DFT results

HSE06@PBE run on WMoSe3Te (space group Pmn21) finished: calculated minimum direct energy gap = 1.339 eV
DFT (LDA) run on MgZnO2 (space group P4/mmm), (110) surface, 6.3 Å film finished: calculated minimum direct energy gap = 2.806 eV; vs experiment: MgZnO2 (alloy, P63mc): band gap 4.5 eV (film)
DFT-r2SCAN run on YScInN3 (space group I4mm) finished: calculated minimum direct energy gap = 1.076 eV
PBE0@PBE run on CdZnS2 (space group P3m1) finished: calculated minimum direct energy gap = 3.193 eV
DFT-PBE run on orthorhombic ZnGeN2 (space group Pna21), (010) surface, 13.0 Å film finished: calculated minimum direct energy gap = 1.533 eV; vs experiment: bulk ZnGeN2 (Pna21): band gap 3.2 eV
TPSS run on B1 PbTe finished: calculated minimum direct energy gap = 0.750 eV; vs experiment: smallest direct gap 0.32 eV (rocksalt, 300 K)
DFT (LDA) run on GaVC2 (space group P63mc) finished: calculated minimum direct energy gap = 1.024 eV
DFT (LDA) run on α-LiGaO2 (space group R-3m), (11-20) surface, 5.8 Å film finished: calculated minimum direct energy gap = 2.618 eV; vs experiment: bulk LiGaO2 (Pna21): band gap 5.6 eV (powder, optical band gap)